## Hg2SnSe2Te in I4/mmm, #139
LDA results
mass density: 8.977 g/cc
average nearest-neighbor distance ⟨dNN⟩: 2.806 Å
a: 4.170 Å
unit-cell parameter c: 17.13 Å
mean bond length between the Hg site and its 6 nearest neighbours: 2.917 Å

## CsAlO2 (cesium aluminate) in Fd-3m, #227, +1% biaxial strain in the (001) plane
PBEsol results
mass density: 4.727 g/cc
average nearest-neighbor distance ⟨dNN⟩: 2.156 Å
shortest center-to-vertex distance in the Al coordination polyhedron: 1.762 Å
longest Al–X distance (X = first-shell neighbor): 1.762 Å
ε⊥ (normal to the (001) plane): -1.281 %

## PbSiO4 in P21, #4
PBE results
mass density: 5.026 g/cc
average nearest-neighbor distance ⟨dNN⟩: 1.789 Å
a: 5.267 Å
length of lattice vector b: 4.577 Å
unit-cell parameter c: 8.204 Å
cell angle beta (conventional cell): 90.27 deg

## AuCu3O2 in R-3m, #166
PBEsol results
mass density: 8.460 g/cc
average nearest-neighbor distance ⟨dNN⟩: 1.869 Å

## Ag (elemental silver) in Im-3m, #229
LDA results
mass density: 11.10 g/cc
average nearest-neighbor distance ⟨dNN⟩: 2.758 Å
a: 3.184 Å
minimum distance from Ag to any other atom: 2.758 Å
expt.: Ag (phase not stated): density 10.5 g/cm³ (293 K, cubic)

## TiS2 (titanium(IV) sulfide) in P-3m1, #164
PBE+D3(BJ) results
mass density: 3.446 g/cc
average nearest-neighbor distance ⟨dNN⟩: 2.409 Å
a: 3.360 Å
unit-cell parameter c: 5.521 Å
mean bond length between the S site and its 3 nearest neighbours: 2.409 Å
expt.: density 3.22 g/cm³ (approximate), a = 3.405, c = 5.69 Å (octahedral)

## B2NSb in P-3m1, #164
rVV10 results
mass density: 4.909 g/cc
average nearest-neighbor distance ⟨dNN⟩: 1.819 Å
a: 2.824 Å
unit-cell parameter c: 15.41 Å
mean bond length between the Sb site and its 3 nearest neighbours: 2.404 Å

## CdHg3S3Te in Pmm2, #25
PBEsol results
mass density: 8.805 g/cc
average nearest-neighbor distance ⟨dNN⟩: 2.717 Å
a: 3.921 Å
length of lattice vector b: 5.645 Å
unit-cell parameter c: 7.992 Å
mean bond length between the Hg site and its 6 nearest neighbours: 2.813 Å

## SnSi3O8 in R3m, #160
PBE results
mass density: 2.312 g/cc
average nearest-neighbor distance ⟨dNN⟩: 1.640 Å
a: 5.463 Å
unit-cell parameter c: 27.60 Å
mean bond length between the Sn site and its 4 nearest neighbours: 1.894 Å

## CaCoOSe in Cmcm, #63
PBEsol results
mass density: 5.198 g/cc
average nearest-neighbor distance ⟨dNN⟩: 2.137 Å
a: 3.428 Å
length of lattice vector b: 13.21 Å
unit-cell parameter c: 5.474 Å
mean bond length between the Ca site and its 10 nearest neighbours: 2.867 Å

## Hf6AlSiC4 in P-6m2, #187
PBE results
mass density: 10.84 g/cc
average nearest-neighbor distance ⟨dNN⟩: 2.373 Å
a: 3.294 Å
unit-cell parameter c: 19.14 Å
average distance from the Hf site to its first coordination shell: 2.296 Å

## SnPbSe2 in R-3m, #166
r2SCAN results
mass density: 7.071 g/cc
average nearest-neighbor distance ⟨dNN⟩: 3.035 Å
a: 4.313 Å
unit-cell parameter c: 21.16 Å
mean bond length between the Pb site and its 6 nearest neighbours: 3.084 Å

## In4GaNSb4 in Cm, #8
r2SCAN results
mass density: 5.920 g/cc
average nearest-neighbor distance ⟨dNN⟩: 2.506 Å
a: 14.34 Å
length of lattice vector b: 4.369 Å
unit-cell parameter c: 10.63 Å
cell angle beta (conventional cell): 119.8 deg

## SbTe in P63/mmc, #194, started as NiAs type
PBEsol results
mass density: 7.035 g/cc
average nearest-neighbor distance ⟨dNN⟩: 3.134 Å
a: 4.013 Å
unit-cell parameter c: 8.442 Å
minimum distance from Sb to any other atom: 3.134 Å

## ZnSnO2 in P4mm, #99
rVV10 results
mass density: 5.160 g/cc
average nearest-neighbor distance ⟨dNN⟩: 2.091 Å
a: 3.920 Å
unit-cell parameter c: 4.527 Å
mean bond length between the Zn site and its 4 nearest neighbours: 2.035 Å

## Zr3N2O3 in Cmc21, #36
PBEsol results
mass density: 5.128 g/cc
average nearest-neighbor distance ⟨dNN⟩: 2.071 Å
a: 3.952 Å
length of lattice vector b: 10.69 Å
unit-cell parameter c: 10.72 Å
average distance from the Zr site to its first coordination shell: 2.129 Å

## wurtzite beryllium selenide
PBE results
mass density: 4.188 g/cc
average nearest-neighbor distance ⟨dNN⟩: 2.243 Å
a: 3.656 Å
unit-cell parameter c: 6.027 Å
mean bond length between the Se site and its 4 nearest neighbours: 2.246 Å
expt.: BeSe (sphalerite, F-43m): density 4.315 g/cm³

## double perovskite Ba2NaReO6
PBE results
mass density: 6.504 g/cc
average nearest-neighbor distance ⟨dNN⟩: 2.151 Å
a: 8.398 Å
mean bond length between the Na site and its 6 nearest neighbours: 2.306 Å
expt.: a = 8.296 Å (cubic ordered perovskite)

## Sr2TiIrO6 in P4/mbm
PBE results
mass density: 6.877 g/cc
average nearest-neighbor distance ⟨dNN⟩: 2.095 Å
a: 5.573 Å
unit-cell parameter c: 7.949 Å

## Ru2Ir in Immm
PBE results
mass density: 15.56 g/cc
average nearest-neighbor distance ⟨dNN⟩: 2.697 Å
a: 2.705 Å
length of lattice vector b: 3.829 Å
unit-cell parameter c: 8.124 Å
mean bond length between the Ir site and its 12 nearest neighbours: 2.709 Å

## MgAl2H8 (magnesium tetrahydroaluminate) in P-3m1, #164
rev-vdW-DF2 results
mass density: 1.046 g/cc
average nearest-neighbor distance ⟨dNN⟩: 1.642 Å
a: 5.228 Å
unit-cell parameter c: 5.793 Å
mean bond length between the Al site and its 4 nearest neighbours: 1.620 Å
expt.: density 1.1 g/cm³, a = 5.199, c = 5.858 Å (powder X-ray diffraction)

## In (indium) in I4/mmm, #139, at 2 GPa
PBE results
mass density: 7.292 g/cc
average nearest-neighbor distance ⟨dNN⟩: 3.301 Å
change in cell volume: -4.762 %
expt.: In (face-centred tetragonal, I4/mmm) at ambient pressure: density 7.31 g/cm³ (293 K)

## Hf2VN3 in P21/m, #11, spins alternating (010) planes
PBEsol results
mass density: 11.88 g/cc
average nearest-neighbor distance ⟨dNN⟩: 2.146 Å

## SrCa2MgSi2 in Pmn21, #31
PBE results
mass density: 2.399 g/cc
average nearest-neighbor distance ⟨dNN⟩: 2.873 Å
a: 4.728 Å
length of lattice vector b: 7.719 Å
unit-cell parameter c: 9.417 Å
average distance from the Si site to its first coordination shell: 3.116 Å

## InB5As6 in Cm, #8
PBEsol results
remark: doubtful
mass density: 5.478 g/cc

## LiNbO3 (LN) in C2/m, #12
LDA results
mass density: 4.315 g/cc
average nearest-neighbor distance ⟨dNN⟩: 1.961 Å
a: 4.974 Å
length of lattice vector b: 9.532 Å
unit-cell parameter c: 4.927 Å
cell angle beta (conventional cell): 103.0 deg
expt.: LiNbO3 (trigonal, R3c): density 4.644 g/cm³ (293 K)

## Rb2SrCaBr6 in P21/c, #14
PBE results
mass density: 3.372 g/cc
average nearest-neighbor distance ⟨dNN⟩: 3.065 Å
a: 11.52 Å
length of lattice vector b: 7.988 Å
unit-cell parameter c: 8.327 Å
cell angle beta (conventional cell): 90.07 deg

## Au3Cu3Sn2 in Pmm2, #25
PBEsol results
mass density: 12.75 g/cc
average nearest-neighbor distance ⟨dNN⟩: 2.695 Å
a: 4.245 Å
length of lattice vector b: 5.841 Å
unit-cell parameter c: 5.351 Å
mean bond length between the Au site and its 12 nearest neighbours: 2.881 Å

## Cs2Te in P63/mmc
PBEsol results
mass density: 4.731 g/cc
average nearest-neighbor distance ⟨dNN⟩: 3.765 Å
a: 6.276 Å
unit-cell parameter c: 8.096 Å
mean bond length between the Te site and its 3 nearest neighbours: 3.624 Å
expt.: Cs2Te (Pnma): density 4.3 g/cm³ (pycnometric)

## FeCoSi4 in R-3m, #166
PBE results
mass density: 4.861 g/cc
average nearest-neighbor distance ⟨dNN⟩: 2.326 Å
a: 3.802 Å
unit-cell parameter c: 18.59 Å
mean bond length between the Co site and its 8 nearest neighbours: 2.327 Å

## Y2ScNb in Pmm2, #25
PBEsol results
mass density: 5.292 g/cc
average nearest-neighbor distance ⟨dNN⟩: 3.065 Å
a: 3.252 Å
length of lattice vector b: 5.113 Å
unit-cell parameter c: 5.958 Å
mean bond length between the Sc site and its 12 nearest neighbours: 3.258 Å

## Ga3Al2NSb4 in Imm2
PBEsol results
mass density: 5.264 g/cc
average nearest-neighbor distance ⟨dNN⟩: 2.461 Å
a: 4.002 Å
length of lattice vector b: 4.204 Å
unit-cell parameter c: 28.66 Å
mean bond length between the N site and its 4 nearest neighbours: 2.162 Å